{"compound": "Co3RuBe4 intermetallic", "space_group": "Fmm2, orthorhombic", "method": "r²SCAN", "atomic volume [Å3/atom]": 9.4}
{"compound": "CdInS2Cl", "space_group": "Pmmn, orthorhombic", "system": "no spin", "method": "rev-vdW-DF2", "atomic volume [Å3/atom]": 23.2}
{"compound": "Ti5OsAs2 (titanium osmium arsenide)", "space_group": "I4/mcm, tetragonal", "method": "PBE", "atomic volume [Å3/atom]": 16.2}
{"compound": "Ni6ZnSn intermetallic", "space_group": "P-6m2, hexagonal", "method": "r²SCAN", "atomic volume [Å3/atom]": 11.8}
{"compound": "calcium ferrite-type CaAl2O4", "space_group": "Pnma, orthorhombic", "expt.": "CaAl2O4 (P21/c): volume 12.73 Å³/atom (diffraction)", "method": "r²SCAN", "atomic volume [Å3/atom]": 9.4}
{"compound": "Ti2Mo2N3 (titanium molybdenum nitride)", "space_group": "R-3m, rhombohedral", "method": "r²SCAN", "atomic volume [Å3/atom]": 10.6}
{"compound": "Tl3TaS4 (thallium tantalum sulfide)", "space_group": "P-43m, cubic", "expt.": "Tl3TaS4 (I-43m): volume 28.20 Å³/atom (diffraction)", "method": "r²SCAN", "atomic volume [Å3/atom]": 35.9}
{"compound": "KNaSO4", "space_group": "I-4", "expt.": "KNaSO4 (P3m1): volume 13.96 Å³/atom (diffraction)", "method": "HSE06", "atomic volume [Å3/atom]": 16.6}
{"compound": "RbNaPbTe2", "space_group": "I-4m2", "method": "HSEsol", "atomic volume [Å3/atom]": 38.8}
{"compound": "LaMgAg2", "space_group": "R-3m", "method": "r²SCAN", "atomic volume [Å3/atom]": 24.0}
{"compound": "Y3BiTe6 (yttrium bismuth telluride)", "space_group": "Pm, monoclinic", "method": "PBE", "atomic volume [Å3/atom]": 36.6}
{"compound": "La2GeI2", "space_group": "R-3m, rhombohedral", "expt.": "volume 37.51 Å³/atom (diffraction)", "method": "r2SCAN+D4", "atomic volume [Å3/atom]": 38.1}